First-principles data

IrTiGe [Pnma, No. 62] was studied in BEEF-vdW (remark: doubtful: it includes the strain energy of another functional's geometry), where its formation energy from the elements equals -0.66 eV atom⁻¹.
VLi₆SbO₈ [P2, No. 3] was studied in PBEsol, where its formation energy from the elements equals -2.16 eV atom⁻¹.
Within HSE06, Ga₂In₂AsSb₃ [Amm2, No. 38] is found to have a formation energy from the elements of -0.24 eV atom⁻¹.
Within r²SCAN, AuNaSe₂ [P2₁/c, No. 14] is found to have a formation energy from the elements of -0.61 eV atom⁻¹.
Within r²SCAN, bismuth tungstate [Aea2, No. 41] is found to have a formation energy from the elements of -1.86 eV atom⁻¹. As measured, Bi2WO6 (Pca21) has a formation enthalpy of -1441 kJ/mol (oxide-melt solution calorimetry).
Within LDA, In₄Rh₆NbTi [I4/mmm, No. 139] (remark: doubtful: it includes the strain energy of another functional's geometry) is found to have a formation energy from the elements of -0.47 eV atom⁻¹.
Within r²SCAN+rVV10, RhCrTi₂ [P4/mmm, No. 123] is found to have a formation energy from the elements of -0.44 eV atom⁻¹.
Fe₆BGe₂ [P6̄2m, No. 189] was studied in WC, where its formation energy from the elements equals -0.22 eV atom⁻¹.
GaIrBa₂N [P4/mmm, No. 123] was studied in LDA, where its formation energy from the elements equals -0.54 eV atom⁻¹.
Within MACE-MPA-0 (machine-learned potential), HfNb2IrO8 [Cmmm] is found to have a formation energy from the elements of -2.48 eV atom⁻¹.
CdSiSb₂ [I4̄2d, No. 122] was studied in mBEEF, where its formation energy from the elements equals 0.03 eV atom⁻¹.
Within PBEsol, SnMoV₄ [Amm2, No. 38] is found to have a formation energy from the elements of -0.07 eV atom⁻¹.
Within SevenNet-0 (machine-learned potential), TaTiCoRu5 [Pm] is found to have a formation energy from the elements of -0.23 eV atom⁻¹.
Fe₂WV [P4/mmm, No. 123] was studied in PBEsol, where its formation energy from the elements equals -0.09 eV atom⁻¹.
Al₄ZnNi [I4₁/amd, No. 141] was studied in r²SCAN, where its formation energy from the elements equals -0.27 eV atom⁻¹.
Within PBEsol, Y₅CS₅ [C2/m, No. 12] is found to have a formation energy from the elements of -1.89 eV atom⁻¹.
Within r²SCAN, Cu₂V₆Ti₃Ta [R3m, No. 160] is found to have a formation energy from the elements of 0.00 eV atom⁻¹.
Within PBEsol, SnGe₃S₂Se₂ [R3m, No. 160] is found to have a formation energy from the elements of -0.30 eV atom⁻¹.
Within r²SCAN, Ga₂AuPt [Pmc2₁, No. 26] is found to have a formation energy from the elements of -0.48 eV atom⁻¹.
V2Se3 [Cm] was studied in r²SCAN (remark: doubtful: a missing or small moment may come from starting with too little spin, or none), where its formation energy from the elements equals -0.76 eV atom⁻¹.
SnNb₂ [I4/mmm, No. 139] was studied in r²SCAN+SOC, where its formation energy from the elements equals -0.20 eV atom⁻¹.
Within HSE06, Bi₂Y₂Ba₂S [I4/mmm, No. 139] (remark: doubtful: it includes the strain energy of another functional's geometry) is found to have a formation energy from the elements of -1.35 eV atom⁻¹.
Within HSE06, Hf₂N₂Se [P6₃/mmc, No. 194] is found to have a formation energy from the elements of -1.79 eV atom⁻¹.
Within WC, Ni₃PtFe₃Mn [P4mm, No. 99] (remark: doubtful: it includes the strain energy of another functional's geometry) is found to have a formation energy from the elements of -0.04 eV atom⁻¹.